DFT results

Compound	Symmetry	System	experiment	Theory	Result
Li5P	R3m	-	-	DFT-r2SCAN	density 1.04 g/cm³; energy above competing phases 79 meV/atom; cohesive energy 2.33 eV/atom; states at Fermi level 0.09 per eV per atom
LiZr5Te4	I-4, #82	-	-	r2SCAN+rVV10	volume 23.2 Å³/atom
Pb(HCO2)(OH)	P-1, #2	-	-	DFT-HSE06	theoretical least direct gap 4.85 eV
Li5NbAl2	R-3m, #166	-	-	DFT-r2SCAN	density 2.40 g/cm³; energy above competing phases 203 meV/atom; cohesive energy 2.66 eV/atom; states at Fermi level 0.25 per eV per atom
YHSe	P63/mmc	carriers: holes	-	PBEsol, with the gap widened to HSE06's	electronic permittivity with the gap widened to HSE06's 7.6; static permittivity with the gap widened to HSE06's 15.6
Li2MgAu	F-43m	-	-	DFT-r2SCAN	volume 16.5 Å³/atom
MoGeSi	I4mm	-	-	r2SCAN+rVV10	formation energy -0.29 eV/atom
aluminum oxychloride	Pmmn, #59	-	-	r2SCAN, of the electrons alone	birefringence 0.123; refractive index 1.706
Ce4N4Te3	Amm2	-	-	DFT-r2SCAN	magnetic moment 0.00 μB/atom
CsCoTiO4	P2_1/m, #11	-	-	DFT-HSE06	theoretical band gap 3.77 eV
BaOs2P2	I4/mmm	-	-	isotropic Eliashberg theory in PBEsol	superconducting temperature by isotropic Eliashberg theory 0.0 K
Cs2Hg3PbBi4	P-4m2, #115	-	-	DFT-r2SCAN	share of sunlight that a flat surface absorbs 52 %; plasmonic quality −ε1/ε2 at 633 nm 0.00; reflectance at 633 nm 43 %; transmittance of daylight through a film 10 nm thick 33 %; contrast of the reflectance between polarisations at 633 nm 1 points; ratio of the second-greatest to the greatest of the three principal plasma energies 0.89
CaScO2	I4_1/amd, #141	-	-	DFT-r2SCAN	density 3.99 g/cm³; energy above competing phases 132 meV/atom; cohesive energy 6.05 eV/atom; states at Fermi level 0.35 per eV per atom
AgAuTe	Cmcm	-	-	DFT-HSE06	theoretical least direct gap 0.97 eV; density 8.52 g/cm³
Ac2ThO4Te	P4/mmm	-	-	an optimally tuned hybrid (PBE-based)	tuned share of exact exchange at short range 37.1 %; spread of the Wannier function that it's tuned on 3.17 Å²
technetium	P-3m1, #164	-	Tc (P63/mmc): band gap = 0 eV (a metal, no gap)	r2SCAN+rVV10	theoretical band gap 0.00 eV